When LiI (space group P63mc) (-2.25% biaxial strain in the (0001) plane) is calculated with PBE+D3, the average high-frequency dielectric constant is 3.293, the zero-frequency electronic refractive index (directional average) is 1.815 and the ne − no is 0.003. In the lab, unstrained LiI (Fm-3m) shows a refractive index of 1.955 (at 589.3 nm). In the lab, unstrained LiI (phase not stated) shows an electronic permittivity of 3.8 (square of refractive index).
When Rb2Te (space group P63/mmc, hexagonal) (P = 1.5 GPa) is calculated with LDA, the cell volume per atom is 35.5 Å^3/atom.
When InNa3F6 (space group Fm-3m, cubic) is calculated with r²SCAN, the lattice constant a is 8.404 angstrom, the ρ_calc is 3.333 g cm⁻³ and the mean NN distance is 2.249 angstrom.
When Al3InO6 (space group Cm, monoclinic) is calculated with r²SCAN, the electron effective mass m* is 0.36 mₑ.
We ran GGA-PBEsol on Ti2CaS4 (space group Fd-3m, cubic) and found that its magnetic moment is 0.25 μB per atom.
We ran GGA-PBEsol on Sr2ScTaO6 (space group C2/c) (+1.5% biaxial strain in the (001) plane) and found that its cell volume per atom is 13.2 Å^3/atom.
We ran PET-OMat-S (machine-learned potential) on NiAs-type FeSe and found that its second-order elastic constant C44 is 17.03 GPa, its νH is 0.411, its polycrystalline longitudinal elastic wave velocity vl is 4.381 km/s, its S-wave velocity of the polycrystalline material is 1.701 km/s and its Debye temperature (elastic) is 224.6 K. Experiment gives FeSe (P4/nmm) a Debye temperature of 200 K (roughly, from the speeds of sound, on a single crystal).
When Mn2MgS4 (space group Fd-3m, cubic) (-4.5% strain applied along the [110] axis) is calculated with LDA, the DOS within ~0.4 eV of EF is 0.653 states/eV per atom, the spin polarization near EF is -86.77 %, the largest local magnetic moment (spin contribution) is 1.947 μB, the energy relative to the unstrained structure is 8.849 meV/atom and the uniaxial normal stress (compression negative) is -3.732 GPa.
When TlSe (space group I4/mcm) is calculated with LDA, the lattice constant a is 7.821 angstrom, the cell length c is 6.888 angstrom, the ρ_calc is 8.934 g cm⁻³ and the mean NN distance is 2.846 angstrom. When it is measured, a = 8.03, c = 7.01 Å (tetragonal) and the density is 8.2 g/cm³ (tetragonal).
When HfZrSi2O8 (space group I-4m2) (at 6 GPa) is calculated with GGA-PBEsol, the cell volume per atom is 10.6 Å^3/atom.
When HfSSe (space group P21/m, monoclinic) (-1.6% strain applied along the [001] axis) is calculated with PBE+D3(BJ), the wavenumber of the lowest-lying optical phonon at the Brillouin zone centre (negative if imaginary) is 60.61 cm⁻¹.
When a two-dimensional structure of InAl5Te3Se3 is calculated with r²SCAN, the calculated electronic band gap is 2.06 eV.
We ran r²SCAN on α-V2O5 (space group Pmmn, orthorhombic) (-3.6% (001) biaxial strain) (remark: doubtful) and found that its electron effective mass m* is 3.79 mₑ.
We ran GGA-PBE on Ni8Co8Hf6P7 (space group Fm-3m, cubic) and found that its largest local magnetic moment (spin contribution) is 0.000 μB.
When rutile SnO2 (space group P42/mnm) (started as rutile) is calculated with LDA, the formation energy is -1.91 eV atom⁻¹. In experiments on SnO2 (P42/mnm), the formation enthalpy is -577.6 kJ/mol (298 K).
We ran GGA-PBEsol on PbCdCs2I6 (space group Fm-3m, cubic) and found that its electron effective mass m* is 0.20 mₑ.
We ran GGA-PBE on Ti3Pd4NiSi8 (space group Pm) and found that its formation energy is -0.45 eV atom⁻¹.
When CdMgTe2 (space group P3m1, trigonal) (sheared by +4.5% between the [1-100] and [0001] axes) is calculated with HSE06@PBE, the calculated electronic band gap is 1.91 eV.
We ran GGA-PBEsol on YSc2N3 (space group I4/mmm, tetragonal) and found that its second-order elastic constant C33 is 392.3 GPa, its second-order elastic constant C44 is 146.2 GPa, its νH is 0.196, its polycrystalline longitudinal elastic wave velocity vl is 8.819 km/s, its S-wave velocity of the polycrystalline material is 5.423 km/s and its Debye temperature (elastic) is 771.4 K.
We ran PET-OMat-S (machine-learned potential) on CuPt-ordered GaInP2 (space group R3m, rhombohedral) (+0.5% strain applied along the [0001] axis) and found that its cell volume per atom is 23.7 Å^3/atom.
When V2SrP4O14 (space group P-1, triclinic) is calculated with r²SCAN, the calculated electronic band gap is 0.00 eV.
When Bi2InTlF8 (space group Cm, monoclinic) (-0.5% strain applied along the [100] axis) is calculated with GGA-PBE, the cell volume per atom is 22.3 Å^3/atom.
We ran MACE-MPA-0 (machine-learned potential) on SnTiPb2O6 (space group Fm-3m, cubic) (-1% strain applied along the [110] axis) and found that its cell volume per atom is 13.3 Å^3/atom.
We ran r²SCAN on BiSbSe3 (space group Cc, monoclinic) (+2% (100) biaxial strain) and found that its mh* (harmonic average over directions) is 0.826 mₑ, its energy relative to the unstrained structure is 2.690 meV/atom and its average in-plane normal stress (+ tensile, − compressive) is 0.710 GPa.
When Zr5HfN6 (space group C2/m, monoclinic) (-0.75% (010) biaxial strain) is calculated with PET-OMAD-S (machine-learned potential), the cell volume per atom is 11.6 Å^3/atom.
When ZnScInO4 (space group R3m, rhombohedral) (-0.8% (11-20) biaxial strain) is calculated with GGA-PBEsol, the energy relative to the unstrained structure is 1.144 meV/atom and the average in-plane normal stress (+ tensile, − compressive) is -1.610 GPa.
When WPBr (space group P-6m2) is calculated with rev-vdW-DF2, the lattice constant a is 3.191 angstrom, the cell length c is 12.52 angstrom, the ρ_calc is 8.871 g cm⁻³ and the mean NN distance is 2.559 angstrom.
We ran GGA-PBEsol on ScYLa2O6 (space group P3m1, trigonal) (remark: doubtful) and found that its mh* (harmonic average over directions) is 3.863 mₑ.
We ran LDA on W2TaMo (space group P4/mmm, tetragonal) and found that its formation energy is -0.09 eV atom⁻¹.
When GaIn2Sb3 (space group P3m1, trigonal) is calculated with PBE+D4 (remark: doubtful), the DOS within ~0.2 eV of EF is 0.033 states/eV per atom.
We ran PBE+U on FeRbCs2O3 (space group P213, cubic) and found that its magnetic moment is 0.00 μB per atom.
We ran HSE on Al2GaInN4 (space group P-42m, tetragonal) (P = 5 GPa) and found that its calculated lowest direct band-gap energy E_dir is 3.155 eV.